First-principles data

compound, space group, system, functional, result, measured
rutile TiO2, P4_2/mnm, (001) in-plane biaxial strain of -3%, DFT-PBE, volume 10 Å³/atom, unstrained TiO2 (P42/mnm): volume = 10.41 Å³/atom (diffraction)
AgInTe2, P3m1, -, DFT-PBEsol, density 5.974 g/cm³; mean distance to the nearest neighbour 2.739 Å; lattice constant a 4.559 Å; lattice constant c 7.380 Å; mean distance from the Te site to its 4 nearest neighbours 2.797 Å, "AgInTe2 (chalcopyrite, I-42d): density = 6.12 g/cm³ (X-ray)"
Nb2Se5, I4/mmm, at 7.5 GPa, DFT-PBE, density of states within about 0.2 eV of the Fermi level 0.691 states/eV per atom, -
Sr2BiNbO6, P4/mmm, -, DFT-PBE, density 6.108 g/cm³; mean distance to the nearest neighbour 2.246 Å; lattice constant a 4.278 Å; lattice constant c 8.513 Å; mean distance from the Sr site to its 12 nearest neighbours 3.022 Å, -
Ca2MoFeSi2, P-4m2, at 3 GPa, DFT-PBEsol, density of states within about 0.2 eV of the Fermi level 0.677 states/eV per atom; spin polarisation near the Fermi level 28.01 %; largest spin moment on one atom 2.058 μB, -
Pb2Si, Imm2, at 4 GPa, DFT-PBEsol, density of states within about 0.2 eV of the Fermi level 0.162 states/eV per atom, -
Fe3Rh3AsP2, Pm, -, MACE-MPA-0 (machine-learned potential), formation energy -0.5 eV/atom, -
ZrVSiN, R3m, -, DFT (LDA), lowest optical phonon at the zone centre (negative if imaginary) 178.5 cm⁻¹, -